First-principles data

1. ordered HgSe0.5Te0.5 (11-20) (space group P3m1), thickness t = 4.4 Å: LDA conduction band minimum below the vacuum level 3.97 eV
2. beryllium chloride (space group P-3m1): rSCAN calculated direct band gap 6.866 eV
3. zinc metasilicate (space group Ibam): PBEsol density 3.339 g/cc, mean nearest-neighbor separation 1.691 angstrom, lattice parameter a 9.376 angstrom, unit cell dimension b 10.92 angstrom, c-axis lattice parameter 5.496 angstrom, mean bond length at the Zn site for 6-fold coordination 2.209 angstrom [measured: ZnSiO3 (amorphous): density = 3.86 g/cm³ (glass)]
4. zinc telluride: PBEsol atomic volume 27.9 Å^3/atom [measured: volume = 28.22 Å³/atom (diffraction)]
5. B11 TiCu: MACE-MPA-0 (machine-learned potential) atomic volume 14.4 Å^3/atom [measured: volume = 14.22 Å³/atom (diffraction)]
6. L21 NbRu2Al: PBE E_form -0.65 eV per atom
7. Cs2SnBr2I4 (space group I4/mmm), (101) surface, 13.6 Å film: vdW-DF2 VBM depth below vacuum 5.64 eV
8. nickel disilicide (space group Fm-3m): revPBE near-Fermi-level density of states (DOS, window half-width ≈ 0.2 eV) 0.291 states/eV per atom, ⟨vF⟩ 6.722 10⁵ m/s
9. Ge (space group P43212), (001) surface, 8.9 Å film, hydrogen-capped: r2SCAN (remark: doubtful: it includes the strain energy of another functional's geometry) surface energy referenced to the bulk and molecular H2 0.398 J/m2
10. ordered LiMg0.5Hg0.5 (space group P4/mmm): PBEsol near-Fermi-level density of states (DOS, window half-width ≈ 0.4 eV) 0.369 states/eV per atom
11. β-Si3N4 (space group P63/m), neutral N vacancy (site 2 of 2), 28-atom cell, Si-rich: PBE+D3(BJ) (remark: doubtful: it includes the strain energy of another functional's geometry) E_form 3.38 eV
12. TiAl3O6 (space group R3): WC magnetic moment 0.10 μ_B/atom